{"compound": "magnesium cobalt hydride (Mg2CoH6)", "space_group": "P6_3mc, no. 186", "method": "r2SCAN", "volume [Å³ per atom]": 7}
{"compound": "tetragonal perovskite RbTaO3", "space_group": "P4mm", "method": "r2SCAN", "volume [Å³ per atom]": 13, "observed": "RbTaO3 (C2/m): volume = 16.53 Å³/atom (diffraction)"}